Calculated properties

Zr2La2O5S2 (space group I4/mmm, No. 139), N_O
functional: r2SCAN, against HSE06's band edges
dopant acceptor level above the VBM: 0.58 eV
deepest defect level measured from the nearest band edge: 0.58 eV

SnK2Cl3F (space group Cc, No. 9)
functional: r2SCAN meta-GGA
formation enthalpy: -2.03 eV atom⁻¹

RuSrO3 (space group C2/m, No. 12)
functional: r2SCAN meta-GGA
mean atomic volume: 12.9 Å³ per atom
measured: RuSrO3 (Pnma): volume 12.08 Å³/atom (diffraction)

SrSO4 (space group I41/a, No. 88)
functional: r2SCAN meta-GGA
mean atomic volume: 12.8 Å³ per atom
measured: SrSO4 (Pnma): volume 12.79 Å³/atom (diffraction)

TiHfCa2O6 (space group P21/m, No. 11)
functional: r2SCAN meta-GGA
mean atomic volume: 11.9 Å³ per atom

WTi11Hf4O32 (space group P1, No. 1)
functional: HSE06 hybrid DFT
remark: the magnetic order is undecided
net spin moment: 0.04 Bohr magnetons per atom

MgAl4As4Te (space group Pca21), Si on As's site
functional: r2SCAN+rVV10, against HSE06's band edges
EA − EV for Si: 0.50 eV
deepest defect level measured from the nearest band edge: 0.50 eV

NbBiO5 (space group P-1, No. 2)
functional: r2SCAN meta-GGA
mean atomic volume: 12.8 Å³ per atom

RbFeSe2O6 (space group R-3, No. 148)
functional: r2SCAN+U+rVV10
formation enthalpy: -1.25 eV atom⁻¹

InBiF8 (space group P-1, No. 2)
functional: r2SCAN with spin-orbit coupling
r2SCAN spin splitting at the valence band maximum: 0.000 meV
linear-in-k spin-splitting parameter of the valence band edge from r²SCAN: 0.00 eV Å
Rashba contribution to the spin texture at the valence band edge (r2SCAN): 0.00 %
r2SCAN spin splitting at the conduction band minimum: 0.000 meV
linear spin-splitting coefficient at the conduction band minimum (r2SCAN): 0.00 eV Å

K4SiSeS3 (space group P-43n, No. 218)
functional: r2SCAN+rVV10
STH binding energy: 0.54 eV
depth of the hole polaron level: 1.35 eV

Ba2SrB3O3N3 (space group Cc)
functional: HSE06 hybrid DFT
net spin moment: 0.00 Bohr magnetons per atom

CdIr5NiMgB2(10-3) surface (space group P2/m, No. 10), non-spin-polarized
functional: r2SCAN meta-GGA
specific surface energy: 2.13 J/m²

Au2TbCa3As4 (space group R-3m, No. 166)
functional: r2SCAN meta-GGA
mean atomic volume: 23.8 Å³ per atom

GeSiSe4 (space group I-4, No. 82)
functional: HSE06 hybrid DFT
calculated lowest direct bandgap: 2.84 eV

TlHg4K7Te4 (space group P-43m, No. 215), Va_Te^×
functional: r2SCAN+rVV10
change in net spin moment caused by a single vacancy: 0.00 Bohr magnetons

As6S5 (space group P1), no spin
functional: r2SCAN+rVV10
formation enthalpy: -0.11 eV atom⁻¹

Os2NbTa2(110) surface (space group I4/mmm, No. 139)
functional: r2SCAN meta-GGA
specific surface energy: 2.61 J/m²

LiCr4N5 (space group R-3m)
functional: r2SCAN meta-GGA
G: 121 GPa
E-modulus: 302 GPa

TcBe8Hg30PbSe40 (space group P1, No. 1)
functional: r2SCAN+rVV10
G: 16 GPa
E-modulus: 43 GPa

LuLaSe3 (space group Cmcm, No. 63)
functional: r2SCAN meta-GGA
r2SCAN electronic dielectric constant: 7.56

Nb2Ge (space group P-62m, No. 189)
functional: r2SCAN meta-GGA
mass per unit volume: 8.36 g/cc
energy relative to competing phases: 112 meV per atom
cohesive energy: 5.98 eV atom⁻¹
DOS at the Fermi level: 0.98 per eV per atom

Mg16Ge16AsN31 (space group P1, No. 1)
functional: HSE06 hybrid DFT
calculated band gap with SOC: 3.10 eV

SnHfBa2O6 (space group Fm-3m, No. 225)
functional: HSE06 hybrid DFT
calculated E_gap: 5.91 eV